Calculated properties

PBE+D3(BJ) gives an isolated sheet of Bi₄AsTe₄Cl (C2/m, #12) (2 layers) an ionisation energy of 4.74 eV.

WC gives ordered Mg₀.₅Hg₀.₅Se(112̄0) (P3m1, #156) (8.5 Å film) an ionisation energy of 5.98 eV.

r2SCAN predicts that the (111) surface of vacancy-ordered double perovskite Cs2SnCl6 (Fm-3m) (11.9 Å film) has an ionisation energy of 7.12 eV.

HSEsol gives monoclinic Cu₂GeS₃(010) (5.6 Å film) an ionisation energy of 5.95 eV.

PBE predicts that an isolated sheet of rhombohedral Bi₂Se₃ (3 layers) has an ionisation energy of 5.50 eV.

PBE+D3(BJ) predicts that an isolated sheet of ordered SnTe₀.₂₅S₀.₇₅Se (P3m1, #156) (1 layer) has an ionisation energy of 5.93 eV.

PBEsol gives Al₂CO(112̄0) (P6̄m2, #187) (5.2 Å film) an ionisation energy of 4.90 eV.

LDA gives bronze-phase TiO₂(001) (19.0 Å film) (remark: doubtful: the k-points may have missed a band edge, or a crossing of bands) an ionisation energy of 7.08 eV. In experiments on TiO2 (P42/mnm), the ionisation energy is 7.57 eV (single crystal, (001) face, UPS work function plus XPS valence-band edge).

PBE+D3(BJ) predicts that SnO₂(0001) (P3₂21, #154) (10.4 Å film) has an ionisation energy of 7.30 eV. In the lab, SnO2 (P42/mnm) shows an ionisation energy of 8.6 eV.

vdW-DF-C09 gives an isolated sheet of CdGeI₄ (Pm, #6) (3 layers) an ionisation energy of 5.86 eV.

MS2 gives ZB GaAs(110) (10.0 Å film) an ionisation energy of 5.11 eV. Measurements on it find an ionisation energy of 5.56 eV ((110) face).

r²SCAN+D3(BJ)-ATM predicts that orthorhombic MgGeN₂(100) (Pna2₁, #33) (11.0 Å film) has an ionisation energy of 4.99 eV.